| compound | space group | case | expt. | method | remark | result |
|---|---|---|---|---|---|---|
| 3C-SiC | F-43m | +1% uniaxial strain along [001] | unstrained SiC (F-43m): volume = 10.35 Å³/atom (diffraction) | Tersoff (force field) | - | volume 10.4 Å³/atom |
| GaAlN2 | P3m1 | under biaxial strain of +2% in the (11-20) plane | - | HSE06@PBE | - | calculated electronic band gap 3.78 eV |
| RuCuAl2 | P4/mmm | - | - | DFT-r2SCAN | - | Debye temperature derived from elastic moduli 527.1 K |
| Ta3VC4 | Cmmm | - | - | DFT-r2SCAN | - | DOS within ~0.2 eV of EF 0.358 states/eV per atom; G_VRH 228.6 GPa; Hill-averaged Young's modulus 555.2 GPa; Hill-averaged Poisson ratio 0.214; longitudinal sound velocity vl (polycrystalline) 7.087 km/s; transverse sound velocity vt of the polycrystalline aggregate 4.273 km/s |
| L12 LaSn3 | Pm-3m | - | volume = 27.17 Å³/atom (diffraction) | DFT-PBE | - | volume 27.8 Å³/atom |
| ZrTaC2 | P4/nmm | 2/2 superlattice | - | PET-OMat-S (machine-learned potential) | - | volume 12.1 Å³/atom |
| zinc-blende CdSe | - | under biaxial strain of -1% in the (001) plane | unstrained CdSe (P63mc): hole mass = 0.6 m_e (density-of-states) | RPBE | - | hole effective mass mh* harmonically averaged over directions 0.166 m0; strain energy per atom 1.011 meV per atom; mean in-plane stress σ∥ (positive = tensile) -0.422 GPa |
| LaAgAl2 | P4/nmm | - | - | DFT-r2SCAN | - | DOS within ~0.2 eV of EF 0.411 states/eV per atom |
| ScAlN2 | R-3m | - | - | DFT-PBEsol | - | volumetric mass density 4.252 g/cm³; avg. NN distance rNN 2.111 Å; a-axis length 3.033 Å; unit-cell edge length c 14.70 Å; mean distance d_avg of the 6 nearest atoms from the Sc site 2.193 Å |
| LuRu2Sn | Fm-3m | - | - | AM05 | doubtful: it includes the strain energy of another functional's geometry | formation energy per atom -0.39 eV per atom |
| epsilon-FeSi | P213 | - | band gap = 0.04 eV (approximate, correlated semiconductor, low-temperature gap) | GW (G₀W₀@PBE) | doubtful: the step to a band edge, which was taken from another method's bands, may not hold here | calculated electronic band gap 0.18 eV |
| Pt | Fm-3m | +3% biaxial strain in the (001) plane, other dimensions held | - | EAM (force field) | - | strain energy per atom 44.29 meV per atom; mean in-plane stress σ∥ (positive = tensile) 14.53 GPa |